Simulation summary

CsSr2AsCl2 [P-6m2]; DFT (PBEsol); lowest optical phonon at the zone centre (negative if imaginary) 33.96 cm⁻¹
LaLi₂In [Fm3̄m], external pressure of 2 GPa; DFT (PBE); lowest optical phonon at the zone centre (negative if imaginary) 109.8 cm⁻¹
TiVO₄ [I4̄m2]; MACE-MPA-0 (machine-learned potential); lowest optical phonon at the zone centre (negative if imaginary) 26.62 cm⁻¹
Ir₃Ni₅ [Cmm2]; PET-OMat-S (machine-learned potential); lowest optical phonon at the zone centre (negative if imaginary) 89.52 cm⁻¹
In2SeS [R3m], +1.12% shear strain between [1-100] and [0001]; PBE+D3(BJ); lowest optical phonon at the zone centre (negative if imaginary) 40.87 cm⁻¹
SiGe [P-3m1], +2.4% biaxial strain in the (11-20) plane, other dimensions held; PET-OMat-S (machine-learned potential); lowest optical phonon at the zone centre (negative if imaginary) 86.16 cm⁻¹
hcp Fe, +0.75% (101̄0) biaxial strain; SevenNet-0 (machine-learned potential); lowest optical phonon at the zone centre (negative if imaginary) 129.9 cm⁻¹
InGaAl₂Sb₄ [Cm]; PET-OMat-S (machine-learned potential); lowest optical phonon at the zone centre (negative if imaginary) 36.79 cm⁻¹
Na8Li3InPb4 [P-6m2]; PET-MAD-S 1.6 (machine-learned potential); lowest optical phonon at the zone centre (negative if imaginary) -33.10 cm⁻¹
Cd₂SSe [P4̄m2], constrained to the Hg₂SSe lattice; MACE-MPA-0 (machine-learned potential); lowest optical phonon at the zone centre (negative if imaginary) 45.67 cm⁻¹
CdTeMoO₆ [P4̄2₁m]; PBE+D3(BJ); lowest optical phonon at the zone centre (negative if imaginary) 48.06 cm⁻¹; mean electronic relative permittivity 4.869; long-wavelength refractive index (mean over directions) 2.207; birefringence (extraordinary less ordinary index) -0.243; vs lab value: size of the birefringence 0.2868 (at 514 nm, optically negative, ordinary less extraordinary index)
NbTaO₄ [Cmmm]; PET-OMat-S (machine-learned potential); lowest optical phonon at the zone centre (negative if imaginary) 97.51 cm⁻¹